LDA gives a nanosheet of GeSe (germanium(II) selenide) (+1.2% uniaxial strain along the shortest lattice vector) an elastic strain energy of 0.774 meV atom⁻¹ and a uniaxial stress as force per unit width (positive for tension) of 0.524 N/m.

PBEsol gives CoNi₂Si₆ in Immm (+2% [100] uniaxial strain) an a of 3.855 Å, a unit-cell parameter b of 5.289 Å, a c-axis lattice parameter of 11.32 Å, a density ρ of 4.959 g cm⁻³, a nearest-neighbor distance averaged over all atoms of 2.305 Å and a shortest Si nearest-neighbour distance of 2.293 Å.

BLYP predicts that VN (vanadium(III) nitride) in P6₃/mmc (P = 9 GPa) has a volume per atom of 8.8 A^3/atom. In experiments on VN (Fm-3m) at ambient pressure, the volume is 8.77 Å³/atom (diffraction).

LAK gives BaSrZr₂O₆ in Pmm2 (remark: doubtful) a hole effective mass (harmonic mean over directions) of 1.333 m_0.

r2SCAN gives W₄MoN₅ in Cm (P = 12 GPa) a volume per atom of 9.9 A^3/atom.

LDA predicts that antiperovskite Mn₃PdN (remark: not the ground state) has a magnetic moment of 1.57 μB per atom.

HSE06 gives AgGaSSe in I2₁2₁2₁ a calculated bandgap energy of 1.63 eV. Measurements on AgGaSSe (alloy, I-42d) find a band gap of 2.33 eV (nanostructure, UV-vis absorption edge extrapolation).

PBE+D3(BJ) predicts that AlB₃As₄ in P-6m2 has an E_form of 0.73 eV/atom.

LDA predicts that Cs₂PbSnI₆ in Pmc2₁ (-0.75% (001) biaxial strain) has a maximum first-shell Pb–neighbour separation r_max of 3.301 Å and an out-of-plane strain ε⊥ for the (001) orientation of 0.944 %.

LDA gives KBiO₂ in P4mm a lowest zone-center optical phonon frequency (negative if imaginary) of 152.1 cm^-1.

PBEsol predicts that Ba2TiSnO6 in Pmm2 (+1% biaxial strain in the (010) plane, other dimensions held) has a conduction-band effective mass of 0.37 m_0.

MACE-MPA-0 (machine-learned potential) gives HfZrSn₂O₈ in P2 a volume per atom of 12.5 A^3/atom.

PET-OMat-S (machine-learned potential) predicts that Ti₂CN in P3m1 has a volume per atom of 9.9 A^3/atom.

vdW-DF2 gives HgPbSe₂ in P4/mmm a Debye temperature from elastic wave velocities of 158.2 K.

SevenNet-0 (machine-learned potential) predicts that ZnMn₂O₄ (zinc manganese oxide) in I4₁/a (remark: not the ground state) has a volume per atom of 11.2 A^3/atom. Experiment gives ZnMn2O4 (I41/amd) a volume of 10.80 Å³/atom (diffraction).

PBEsol predicts that TaNbCN in P3m1 (+2.4% [0001] uniaxial strain) has a volume per atom of 11.1 A^3/atom.